Computed values

Crystal  Space group  System  Theory  Remark  Result  experimental value
Cu1 Mn1 Te2  P4/mmm, no. 123  -  DFT (PBEsol)  -  spin polarisation in the vicinity of the Fermi level -7.73 %; highest spin moment of any atom 3.855 Bohr magnetons  -
In2 Ni3 Sn2  C2/m, no. 12  -  PET-OMat-S (machine-learned potential)  doubtful: it relaxed to a cell whose proportions differ from the given one's by over 8%  wavenumber of the lowest-lying optical phonon at the Brillouin zone centre (negative if imaginary) 38.82 cm^-1  -
Sn2CGe  R3m  -  rSCAN  doubtful: it includes the strain energy of another functional's geometry  ΔHf 0.7 eV per atom  -
tetragonal perovskite PbTiO₃  -  -3% biaxial strain in the (001) plane  DFT (PBEsol)  -  volume 13 Å3/atom  unstrained PbTiO3 (P4mm): volume 12.63 Å³/atom (diffraction)
Ge1 S2 Se2 Sn1  -  sheet, +2.4% uniaxial strain along a shortest lattice vector, other dimensions held  HSEsol  -  conduction band minimum below the vacuum level 5.6 eV  -
As1 Sb3  Cm, no. 8  +1% biaxial strain in the (100) plane  DFT (LDA)  -  strain energy Es 1.201 meV per atom; average in-plane stress (tensile positive) 0.786 GPa  -
Al1 In1 O3  R3c, no. 161  -  DFT (LDA)  -  CBM effective mass 0.30 m_0  -
C  Fd-3m  -  DFT (LDA)  -  arithmetic mean of the Voigt and Reuss shear moduli 550.6 GPa; E_VRH 1183 GPa; elastic modulus C11 1109 GPa; elastic modulus C12 140.7 GPa; elastic modulus C44 600.1 GPa  shear modulus 535.7 GPa (diamond, isotropic polycrystal average), Young's modulus 1140 GPa (diamond), C11 1078 GPa (diamond), C12 125.2 GPa (cubic, 298 K), C44 577.6 GPa (295 K, resonant ultrasound spectroscopy)
Ba2ZnN2  I4/mmm  -3% biaxial strain in the (100) plane  DFT (LDA)  -  volume 20 Å3/atom  unstrained Ba2ZnN2 (I4/mmm): volume 22.51 Å³/atom (diffraction)
Nb1 Se8 W3  Pmm2, no. 25  +1.2% uniaxial strain along [100]  GFN1-xTB (tight binding)  -  near-Fermi-level density of states (DOS, window half-width ≈ 0.4 eV) 0.305 states/eV per atom; strain energy Es 1.254 meV per atom; longitudinal stress in uniaxial tension (+) or compression (−) 1.701 GPa  -
As4 Mo5  I4/m, no. 87  +2.25% shear strain between [100] and [001]  DFT (PBEsol)  -  near-Fermi-level density of states (DOS, window half-width ≈ 0.2 eV) 0.469 states/eV per atom; strain energy Es 2.776 meV per atom; shear stress 2.385 GPa  -
Hg1 Mn1  P4/mmm, no. 123  on the lattice of PdHg  DFT (r2SCAN)  -  longitudinal wave speed cL in a polycrystal 3.499 km/s; polycrystalline transverse sound velocity 1.672 km/s; Debye temperature from elastic constants 215.0 K  -